Computed values

Compound	Space group	System	Method	Remark	Result	measured
Ni4Pd3	Immm	-	DFT-r2SCAN	-	average DOS within approximately ±0.2 eV of the Fermi level 1.238 states/eV per atom; spin polarization P close to the Fermi level -81.67 %; maximum atom-resolved spin moment 0.886 Bohr magnetons	-
TiVSi	P4/nmm	-	MACE-MPA-0 (machine-learned potential)	-	enthalpy of formation -0.69 eV per atom	-
GePtSn2Sr	I4mm	-	DFT-r2SCAN	-	average DOS within approximately ±0.2 eV of the Fermi level 0.256 states/eV per atom; G_Hill 31.68 GPa; aggregate Young's modulus Y (VRH) 83.31 GPa; C11 116.3 GPa; C12 45.88 GPa; C13 58.13 GPa	-
CaMgO4	P21/c	P-1 ordering, 67% unlike pairs	N12-SX	-	theoretical bandgap energy 6.10 eV	-
tetragonal AgInSe2	-	under uniaxial strain of +2.4% in the [001] direction, other dimensions fixed	GW (G0W0@HSE06)	-	E_onset (α = 10 μm⁻¹) 2.242 eV; optical reflectance for 589 nm light 24.13 %; n(589 nm) 2.869; imaginary part of the refractive index at 589 nm 0.398; n(193 nm) 2.325; imaginary part of the refractive index at 193 nm 1.438	unstrained AgInSe2 (chalcopyrite, I-42d): refractive index = 2.62 (at 10600 nm)
Co4Ni	Immm	+1.6% biaxial strain parallel to (100)	BEEF-vdW	-	average DOS within approximately ±0.2 eV of the Fermi level 1.183 states/eV per atom; spin polarization P close to the Fermi level -75.73 %; maximum atom-resolved spin moment 1.739 Bohr magnetons; elastic strain energy 6.410 meV atom⁻¹; average in-plane normal stress (+ tensile, − compressive) 5.802 GPa	-
CdMg7S6Se2	P3m1	+2% biaxial strain in the (0001) plane	MS0	-	theoretical bandgap energy 3.02 eV	-
Ba2CuNi3P8	P-4m2	-	DFT-PBEsol	-	enthalpy of formation -0.68 eV per atom	-
Mg4Na3Y	P4/mmm	-	DFT-r2SCAN	without LO-TO splitting	highest-frequency Γ mode without LO–TO splitting 196 cm⁻¹	-
TaW3	Immm	ε_biax = +3% in the (100) plane, all other strains zero	DFT-r2SCAN	-	average DOS within approximately ±0.2 eV of the Fermi level 0.389 states/eV per atom; mean Fermi speed 7.052 10⁵ m/s; elastic strain energy 57.61 meV atom⁻¹; average in-plane normal stress (+ tensile, − compressive) 17.61 GPa	-
NiO2Y	P4/mmm	lattice parameters set to LaNiO2 values	MACE-MPA-0 (machine-learned potential)	-	K0 51 GPa	-
C6H14P4O4Te2	P-1	-	rVV10	-	hole effective mass (harmonic mean over directions) 2.045 m_0	-
CaI6RbSb	P312	-	DFT-HSE06	-	theoretical direct band gap 3.287 eV; G_Hill 3.43 GPa; aggregate Young's modulus Y (VRH) 9.06 GPa; C11 18.29 GPa; C12 9.63 GPa; C13 6.06 GPa	-
AgCo3Cu4	Pmm2	-	DFT-HSE06	-	theoretical bandgap energy 0.00 eV	-
CdPb2SnTe4	R3m	under 1 GPa pressure	DFT-r2SCAN	-	atomic volume 31.8 Å³ per atom	-
Ca3Mg2Cu2P4	P-3m1	-	evGW0@r2SCAN	-	E_onset (α = 10 μm⁻¹) 2.503 eV; optical reflectance for 589 nm light 32.44 %; n(589 nm) 3.643; imaginary part of the refractive index at 589 nm 0.121; n(193 nm) 1.822; imaginary part of the refractive index at 193 nm 2.279	-
FeIr2Mg	Fm-3m	-	PET-OMat-S (machine-learned potential)	-	atomic volume 14.2 Å³ per atom	-
CaH2	Fm-3m	relaxed from the fluorite structure	DFT-r2SCAN	-	atomic volume 13.3 Å³ per atom	CaH2 (Pnma): volume = 12.25 Å³/atom (150 K, diffraction)
VSb3Se8	R-3m	-	sX-LDA	-	maximum atom-resolved spin moment 2.415 Bohr magnetons	-
Ca6Cd2N	Fm-3m	-	DFT-PBEsol	doubtful	average DOS within approximately ±0.2 eV of the Fermi level 0.844 states/eV per atom	-
GeIO6Sc	P312	lattice parameters set to ScPbIO6 values	DFT-HSE06	-	theoretical bandgap energy 3.16 eV	-
BrFeN3O3	P63mc	under 1 GPa pressure	HSE06+D3	-	(V − V0)/V0 -7.908 %	-
Ag6Al2IrNi3	P3m1	-	r2SCAN+rVV10	-	enthalpy of formation 0.16 eV per atom	-
Hg4MgS4Se	Imm2	-	DFT (LDA)	doubtful: it includes the strain energy of another functional's geometry	enthalpy of formation -0.47 eV per atom	-
AgPt6Zr	P4/mmm	ε_biax = +2.4% in the (001) plane, all other strains zero	EAM (force field)	-	elastic strain energy 18.92 meV atom⁻¹; average in-plane normal stress (+ tensile, − compressive) 7.134 GPa	-
C2CrN2V3	P-6m2	-	DFT-r2SCAN	-	optical reflectance for 589 nm light 52.59 %; n(589 nm) 3.672; imaginary part of the refractive index at 589 nm 3.025; n(193 nm) 2.338; imaginary part of the refractive index at 193 nm 2.294	-
Ag3AuZn	C2/c	-	DFT-PBEsol	-	atomic volume 16.2 Å³ per atom	-
Ge2HfNi4Si2Zr2	Immm	-	DFT-r2SCAN	-	cell length a 3.868 angstrom; cell parameter along the b axis 6.409 angstrom; c 12.81 angstrom; mass per unit volume 8.336 g/cm³; mean nearest-neighbour distance 2.466 angstrom	-
AuPTe	Cm	+1.2% strain applied along the [010] axis	DFT-HSE06	doubtful	mean Fermi speed 7.648 10⁵ m/s	-
ZrTiGeSi3	C2	+1.2% uniaxial strain along [001]	PET-MAD-S 1.6 (machine-learned potential)	-	elastic strain energy 1.689 meV atom⁻¹; longitudinal stress in uniaxial tension (+) or compression (−) 2.842 GPa	-
Al3As7Ga4	R3	under 2 GPa pressure	DFT-r2SCAN	-	conduction-band effective mass 0.35 m_0	-
CaCdO6SZn	R3	-	DFT-PBEsol	doubtful: the cells may differ in a second way, such as a distortion that only some of them made, so their differences needn't come from the stated change	E_onset (α = 10 μm⁻¹) 4.018 eV	-